[r²SCAN+SOC] Au3GaBi2 in I4/mmm: N(E) within ~0.2 eV of E_F = 0.428 states/eV per atom
[rVV10] Na2PbSe2O8 in R-3m (remark: doubtful): average electron effective mass = 0.59 m0
[DFT (r2SCAN)] LiZn2GaSe4 in I-42m: volumetric mass density = 4.737 g cm⁻³, mean nearest-neighbour distance = 2.438 Å, unit-cell parameter a = 5.735 Å, lattice parameter c = 11.15 Å, mean Se-site bond distance (CN = 4) = 2.461 Å
[DFT (LDA)] B2 CoAl, under biaxial strain of +1% in the (111) plane: minimum optical phonon frequency ω_min at the Γ point (imaginary modes negative) = 333.6 cm⁻¹
[DFT (LDA)] Al4C2SSe in I-4: average electron effective mass = 0.31 m0
[DFT (r2SCAN)] In2BP3 in I-4m2, +1.5% uniaxial strain along [001]: minimum optical phonon frequency ω_min at the Γ point (imaginary modes negative) = 58.08 cm⁻¹, isotropic average of the lattice thermal conductivity tensor at 300 K = 13.83 W m-1 K-1, lattice thermal conductivity κ_⊥ (normal to c) at 300 K = 14.64 W m-1 K-1, isotropic average of the lattice thermal conductivity tensor at 300 K in the absence of isotopic disorder = 13.89 W m-1 K-1
[SevenNet-0 (machine-learned potential)] LiPbCl3 in Pm: bulk modulus K = 12 GPa
[DFT-PBEsol] L10 FePt: magnetic moment per atom = 1.61 μB per atom [experiment: net moment = 1.7 μB/atom]
[DFT (r2SCAN)] Zr2AlN in R-3m: volumetric mass density = 5.652 g cm⁻³, mean nearest-neighbour distance = 2.448 Å, unit-cell parameter a = 3.234 Å, lattice parameter c = 21.75 Å, mean Al-site bond distance (CN = 12) = 3.113 Å
[B3PW91] Rb2GeF4Br2 in I4/mmm, +2.25% biaxial strain in the (100) plane, other dimensions held: theoretical E_g^dir = 5.777 eV
[DFT-PBEsol] Ta2Pt2In in I4/mmm: N(E) within ~0.2 eV of E_F = 0.434 states/eV per atom, direction-averaged ω_p = 4.571 eV, Drude ħω_p (ab-plane component) = 5.097 eV, c-axis Drude plasma frequency = 3.275 eV, ρ_0λ averaged over transport directions = 14.35 10⁻¹⁶ Ω m², in-plane ρ_0 × λ (⊥ c) = 11.64 10⁻¹⁶ Ω m²
[vdW-DF3-opt1] coesite (SiO2) in C2/c, (010)-plane biaxial strain: +1%, cell clamped out of plane: strain energy E_s = 1.685 meV/atom, avg. in-plane stress (+ = tension) = 2.499 GPa
[DFT-PBEsol] ScLaPt2Al2 in P-3m1: heat of formation = -1.04 eV/atom
[DFT (LDA)] Mg2B in P-3m1: N(E) within ~0.2 eV of E_F = 0.306 states/eV per atom
[r²SCAN+rVV10] NiAgTe in P4/nmm: heat of formation = -0.03 eV/atom
[rVV10] AlGaSe2 in Cm, on the lattice of AlGaTe2 (remark: without LO-TO splitting): maximum zone-center phonon frequency (no LO-TO splitting) = 354 cm⁻¹
[PBEsol+DMFT] ZrCoZn in Cmcm: largest lasting magnetic moment of any d shell in the paramagnetic regime = 0.078 μ_B, maximum equal-time d-shell moment = 1.409 μ_B, quasiparticle mass enhancement = 1.173
[DFT (r2SCAN)] Ac4N2TeSeI2 in Cm: average electron effective mass = 0.39 m0
[vdW-DF3-opt2] BaAgIBr2 in C2/m: theoretical energy gap = 2.43 eV
[MS0] NaLiSn2I6 in R3: heat of formation = -0.90 eV/atom
[DFT-PBEsol] Zn3SeS2 in Cc: frequency of the highest optical mode at Γ in the computed cell = 326.9 cm⁻¹
[AM05] Hf2TaSn in Cmcm: N(E) within ~0.2 eV of E_F = 0.750 states/eV per atom
[r²SCAN+D3(BJ)] AuZrPO5 in C2/c (remark: doubtful: it includes the strain energy of another functional's geometry): heat of formation = -2.36 eV/atom
[DFT (r2SCAN)] MgCdZn2O4 in I-4m2, under biaxial strain of +2% in the (001) plane: strain energy E_s = 5.372 meV/atom, avg. in-plane stress (+ = tension) = 3.996 GPa